sphalerite-type cadmium(II) selenide, (110) plane strained biaxially by -1% by GGA-PBEsol → lowest optical-branch frequency at the BZ center (negative for an imaginary mode) 170.1 cm^-1, orientation-averaged phonon thermal conductivity at room temperature 8.432 W m-1 K-1, isotopically pure lattice thermal conductivity κ_pure at room temperature, averaged over x, y and z 8.745 W m-1 K-1; vs expt.: unstrained CdSe (P63mc): thermal conductivity = 0.063 W/(cm K) (300 K)
CsGeSbCl6 (P312), on the lattice of CsGeSbBr6 by DFT-LDA → computed lowest direct bandgap 2.606 eV
Nb2Co2NiAl (P2/m) by SG4 → density of states within about 0.4 eV of the Fermi energy 0.875 states/eV per atom
Na4H4TeS3 (Cm, No. 8) by GGA-PBEsol (remark: without LO-TO splitting) → ω_max(Γ) 3995 cm^-1
FeGeN2 (P63/mmc) by SCAN → net spin moment 0.50 Bohr magnetons per atom
ordered Zn0.5Hg0.5S0.25Se0.5Te0.25 (Pmm2, No. 25) by PBEsol+U (remark: doubtful: the gap is so narrow that the bands may be crossed or inverted) → computed band gap 0.05 eV
Ag3PS4 (P-43m), +1.5% biaxial strain in the (111) plane by SOGGA11 → mean atomic volume 24.9 A^3/atom; vs expt.: unstrained Ag3PS4 (Pmn21): volume = 21.32 Å³/atom (diffraction)
ordered Ba0.5Sr0.5Te (R-3m, No. 166) by GGA-PBEsol → ΔH_f -1.76 eV per atom
NiFe2Hf3 (P4/mmm, No. 123) by GGA-PBEsol → ΔH_f -0.36 eV per atom
Mn2GaC (C2/m) by r²SCAN (remark: without LO-TO splitting) → ω_max(Γ) 609 cm^-1
CuSrGe2Si (I4mm, No. 107) by r²SCAN → intrinsic resistivity at 300 K 14.9 μΩ cm
SnTi2S3Se3 (P3m1, No. 156), constrained to the Hf2SnS3Se3 lattice by rVV10 → lowest optical-branch frequency at the BZ center (negative for an imaginary mode) 17.40 cm^-1
YCrF6 (R-3), -4.5% biaxial strain in the (0001) plane by r²SCAN → lowest optical-branch frequency at the BZ center (negative for an imaginary mode) 84.93 cm^-1
GaCdAsS (R3m, No. 160), (0001) plane strained biaxially by -1% by r²SCAN → computed lowest direct bandgap 1.020 eV
HfRb2Cl4Br2 (I4/m, No. 87) by rSCAN (remark: doubtful: it includes the strain energy of another functional's geometry) → ΔH_f -2.18 eV per atom
Cd2Cs2SSe2 (C2/m, No. 12) by r²SCAN → ρ_calc 4.756 g/cm3, mean nearest-neighbour distance 2.809 Å, lattice constant a 14.43 Å, b lattice parameter 4.438 Å, lattice parameter c 8.805 Å, cell angle beta (conventional cell) 122.6 degrees
Ag3Pt (Pm-3m, No. 221), [001] axis strained uniaxially by +2% by WC → lowest optical-branch frequency at the BZ center (negative for an imaginary mode) 113.2 cm^-1
In3IrLa (I4mm, No. 107) by vdW-DF-C09 → ΔH_f -0.35 eV per atom
AuNa2KO2 (Pnnm, No. 58) by SevenNet-l3i5 (machine-learned potential) (remark: without LO-TO splitting) → ω_max(Γ) 541 cm^-1
Sn4NiPd (P4/mmm, No. 123) by HSE → density of states within about 0.2 eV of the Fermi energy 0.264 states/eV per atom, G_VRH 30.92 GPa, VRH Young's modulus 83.52 GPa, C11 138.6 GPa, C12 72.54 GPa, C13 69.14 GPa
infinite-layer SrCuO2 (P4/mmm), +1.6% biaxial strain in the (001) plane by PBEsol+DMFT → maximum long-time d-shell magnetic moment in the paramagnetic phase 0.151 Bohr magnetons, maximum short-time (τ = 0) d-shell moment 0.733 Bohr magnetons, quasiparticle mass enhancement 1.505
RhMoW6 (Cmmm, No. 65) by GGA-PBEsol → Θ_D (elastic) 355.9 K
nickel orthogermanate (Fd-3m, No. 227), (001) plane strained biaxially by +2% by PET-OMat-S (machine-learned potential) (remark: without LO-TO splitting) → ω_max(Γ) 686 cm^-1
W3Se4Te2 (P-3m1, No. 164) by rVV10 → mean atomic volume 23.1 A^3/atom